With r²SCAN, we obtain for CsPdF3 [P6_3/mmc, #194] a D_calc of 5.64 g/cc, a decomposition energy ΔE_d (compound minus competing phases) of 16 meV per atom and an atomisation energy per atom of 3.61 eV/atom.
With r2SCAN+rVV10, we obtain for CsGeCl3 [P212121] a net magnetic moment μ of 0.0 μB per atom.
With HSE, we obtain for K5AlSe4 [P-42m, #111] a computed minimum direct energy gap of 2.59 eV and a D_calc of 2.70 g/cc.
With r2SCAN+rVV10, we obtain for CsNaSnAs2 [I-4m2, #119] an average volume per atom of 30 Å^3/atom.
Experimentally, WN2 (R-3m) has a volume of 13.18 Å³/atom (diffraction). With GGA-PBE, we obtain for tungsten dinitride (WN2) [P-3m1, #164] an average volume per atom of 15 Å^3/atom.
Calculations on InSnTe [P4/nmm, #129] with r2SCAN+rVV10 yield an average volume per atom of 30 Å^3/atom.
With r2SCAN+rVV10, we obtain for ordered Cs0.5Rb0.5FeTe2 [Cm, #8] an average volume per atom of 35 Å^3/atom.
Calculations on CsPb2Br2Cl3 [C2/c, #15] with GGA-PBE yield a formation energy of -1.3 eV/atom.
Calculations on Sr2CuO3 [Immm] with r2SCAN+rVV10 yield a net magnetic moment μ of 0.0 μB per atom.
With GGA-PBE, we obtain for LaRuB [P4/nmm, #129] a D_calc of 6.64 g/cc, a decomposition energy ΔE_d (compound minus competing phases) of 103 meV per atom, an atomisation energy per atom of 6.09 eV/atom and a total DOS at the Fermi energy of 0.88 per eV per atom.
Calculations on YTh2SiN5 [P-4c2, #116] with G0W0 with the Wannier-Mott model (from r2SCAN) yield a lowest G₀W₀-BSE excitation energy at Q = 0 of 2.64 eV.
With r²SCAN, we obtain for Ti2VB6 [P6/mmm] a decomposition energy ΔE_d (compound minus competing phases) of 4 meV per atom and a total DOS at the Fermi energy of 0.29 per eV per atom.
With GGA-PBEsol, we obtain for Cs2Si2S5 [I-42m, #121] (compare: structure) a volume V from the PBE functional revised for solids (PBEsol) of 30.49 Å^3/atom and an E_form at the PBEsol level of -1.031 eV/atom.
With r2SCAN+rVV10, we obtain for CsLiWS4 [I-4, #82] an average volume per atom of 28 Å^3/atom.
With the learned potential PET-OMATPES, at its own relaxed structure and not DFT's, we obtain for La3Fe2Ti2O12 [R3] an equilibrium volume predicted by a machine-learned interatomic potential of 12.67 Å^3/atom, an E_f (MLIP energies, MLIP-relaxed geometries) of -2.969 eV/atom and a ML-potential decomposition energy (negative if stable, all structures relaxed with the same potential) of 51 meV per atom.
With r²SCAN, we obtain for KCuMnTe2 [I-4m2, #119] a formation energy of -0.7 eV/atom.
Calculations on MnFe3VO8 [Cm, #8] with r²SCAN yield an average volume per atom of 11 Å^3/atom.
With r²SCAN, we obtain for Ba2MgInBi4 [Cm, #8] a computed band gap E_g of 0.0 eV.
With r²SCAN, we obtain for tetragonal sodium tetrathioantimonate [P-42_1c, #114] a D_calc of 2.84 g/cc, a decomposition energy ΔE_d (compound minus competing phases) of -15 meV per atom and an atomisation energy per atom of 3.14 eV/atom.
Calculations on Li6Co3O7 [P-31m, #162] with r²SCAN yield a D_calc of 3.68 g/cc, a decomposition energy ΔE_d (compound minus competing phases) of 107 meV per atom and an atomisation energy per atom of 4.40 eV/atom.
Calculations on Cs2CeI6 [P4/mnc, #128] (spin-unpolarized) with GGA-PBE yield a formation energy of -1.4 eV/atom.
With r2SCAN+rVV10, we obtain for SrGa4 [I4/mmm, #139] a D_calc of 5.90 g/cc, a decomposition energy ΔE_d (compound minus competing phases) of -56 meV per atom, an atomisation energy per atom of 3.31 eV/atom and a total DOS at the Fermi energy of 0.16 per eV per atom.
Calculations on Mn5FeIr4 [I41md] with r²SCAN yield a formation energy of -0.4 eV/atom.
Calculations on NaTlTe2 [I4/m, #87] with r2SCAN+rVV10 yield an average volume per atom of 31 Å^3/atom.